Task: estimate the SOGGA result for As3 Ba4 I3 Ra2 [P-1].
Answer: energy of mixing from Ra2AsI and Ba2AsI in the R-3m structure 2.797 meV/atom

Q: What does DFT (PBEsol) give for WNi2Au [P4/mmm]?
A: The volume is 13.3 Å³/atom.

Q: What does MACE-MPA-0 (machine-learned potential) give for As2 Ni2 Zr1 [I4/mmm] (remark: doubtful: it relaxed to a cell whose proportions differ from the given one's by over 8%; without LO-TO splitting)?
A: The highest zone-center phonon is 252 cm-1.

Task: estimate the MACE-MPA-0 (machine-learned potential) result for ordered MgS<sub>0.6</sub>Se<sub>0.4</sub> [Cm].
Answer: elastic Debye temperature 307.8 K

Task: estimate the r2SCAN meta-GGA result for Au4 Ta1 [I4/m].
Answer: calculated band gap 0.00 eV

Task: estimate the DD-RSH-CAM result for AlN [F-43m].
Answer: calculated band gap 5.46 eV
In experiments on AlN (F-43m), the band gap is 5.34 eV (zinc blende, indirect).

Task: estimate the HSE06 hybrid DFT result for In3 Ru2 Ti3 [P-62m].
Answer: calculated band gap 0.00 eV

Task: estimate the WC result for Cu1 Pt1 Rh2 [I-4m2] (remark: doubtful: it includes the strain energy of another functional's geometry).
Answer: formation energy -0.03 eV/atom

Q: What does DFT (PBEsol) give for Mo1 Ni1 [Pmma] (using the MoIr cell parameters)?
A: The density of states within about 0.2 eV of the Fermi level is 1.064 states/eV per atom and the mean Fermi velocity is 2.766 10⁵ m/s.

Task: estimate the AM05 result for Cu1 Ni1 Pt10 [Imm2] (remark: doubtful: it includes the strain energy of another functional's geometry).
Answer: energy of mixing from Pt5Ni and Pt5Cu in the P-62m structure 2.065 meV/atom

Q: What does AM05 give for VMoN [P4/nmm]?
A: The density of states within about 0.2 eV of the Fermi level is 0.588 states/eV per atom.

Task: estimate the r2SCAN meta-GGA result for Ca1 F1 H2 Rb1 [P4/mmm] (under uniaxial strain of +0.8% in the [100] direction).
Answer: energy relative to the unstrained cell 0.195 meV/atom and uniaxial stress, positive in tension 0.430 GPa

Task: estimate the DFT (PBEsol) result for Au1 Rh1 S2 [R-3m].
Answer: hole mass (harmonic mean over directions) 0.834 m_e, shear modulus (Hill average) 34.87 GPa, Young's modulus (Hill average) 95.48 GPa, elastic constant C11 149.7 GPa and elastic constant C12 71.10 GPa

Q: What does r2SCAN meta-GGA give for Ge1 Pb1 S2 Sn4 Te4 [Cm]?
A: The shear modulus (Hill average) is 16.95 GPa, the Young's modulus (Hill average) is 42.21 GPa, the highest zone-centre vibration of the computed cell is 253.2 cm⁻¹, the Poisson's ratio (Hill average) is 0.245, the longitudinal speed of sound in a polycrystal is 2.876 km/s and the transverse speed of sound in a polycrystal is 1.670 km/s.

Q: What does MACE-MPA-0 (machine-learned potential) give for Co2 Si1 [Fm-3m]?
A: The formation energy is -0.22 eV/atom.
Experimentally, Co2 Si1 (Pnma) has a formation enthalpy of -115 kJ/mol, or -0.399 eV/atom (298 K).

Q: What does DFT-LDA give for As2 Br1 La1 O4 [P4/mmm]?
A: The formation energy is -2.00 eV/atom.

Task: estimate the HSE06 hybrid DFT result for In3AlAs4 [Pm].
Answer: calculated band gap 0.95 eV

Q: What does vdW-DF3-opt1 give for Ag1 Al1 Cu2 [P4/mmm]?
A: The density of states within about 0.2 eV of the Fermi level is 0.281 states/eV per atom and the mean Fermi velocity is 10.73 10⁵ m/s.

Q: What does HSEsol give for Au2 Ca1 Si2 [Fmmm]?
A: The calculated band gap is 0.00 eV.

Q: What does DFT (PBEsol) give for K1 La2 Nb1 O6 [C2/m] ((010) plane strained biaxially by +3%) (remark: without LO-TO splitting)?
A: The highest zone-center phonon is 762 cm-1.

Q: What does HSE06 hybrid DFT give for Be1 Te1 [F-43m] (shear strain of +0.75% between the [110] and [001] directions)?
A: The calculated band gap is 2.64 eV.
When unstrained Be1 Te1 (F-43m) is measured, the band gap is 2.8 eV (indirect).

Task: estimate the r2SCAN meta-GGA result for Ge1 O4 Ti1 [C222<sub>1</sub>].
Answer: calculated band gap 4.54 eV

Q: What does OFR2 give for Ga2AlBSb4 [P3m1] (+2% biaxial strain in the (0001) plane, other dimensions held)?
A: The density of states within about 0.2 eV of the Fermi level is 0.047 states/eV per atom, the energy relative to the unstrained cell is 7.830 meV/atom and the mean in-plane stress, positive in tension is 2.573 GPa.

Task: estimate the vdW-DF3-opt1 result for α-N [Pa-3] (under 1.5 GPa pressure) (remark: doubtful: the result may have an error that comes from the set-up or the analysis).
Answer: lowest optical phonon at the zone centre (negative if imaginary) 13.65 cm⁻¹

Q: What does DFT (PBEsol) give for Hg5MgS4Te2 [P3m1]?
A: The lowest optical phonon at the zone centre (negative if imaginary) is 14.65 cm⁻¹.

Q: What does r2SCAN meta-GGA give for La1 Li2 Lu1 Te4 [P2/m]?
A: The hole mass (harmonic mean over directions) is 0.579 m_e.

Task: estimate the HSE06 hybrid DFT result for Ba1 Hf3 Se8 Sr1 [Cm].
Answer: mean distance from the Se site to its first shell of neighbours 2.709 Å

Task: estimate the DFT (PBEsol) result for InB3N4 [P-43m].
Answer: electron effective mass 0.92 m_e

Q: What does HSE06 hybrid DFT give for Li2 O1 [Fm-3m]?
A: The volume is 7.9 Å³/atom.
Experimentally, it has a volume of 8.18 Å³/atom (diffraction).

Task: estimate the DFT (PBEsol) result for AgInAu2Sn2 [R3m].
Answer: formation energy -0.17 eV/atom

Q: What does TASK give for phi-AgIn2 [I4/mcm] (-3% biaxial strain in the (001) plane, other dimensions held)?
A: The density of states within about 0.2 eV of the Fermi level is 0.325 states/eV per atom.

Task: estimate the PET-OMat-S (machine-learned potential) result for Cu2 Ru1 Sc2 [I4/mmm].
Answer: elastic constant C44 48.67 GPa, Poisson's ratio (Hill average) 0.298, longitudinal speed of sound in a polycrystal 5.187 km/s, transverse speed of sound in a polycrystal 2.780 km/s and elastic Debye temperature 368.6 K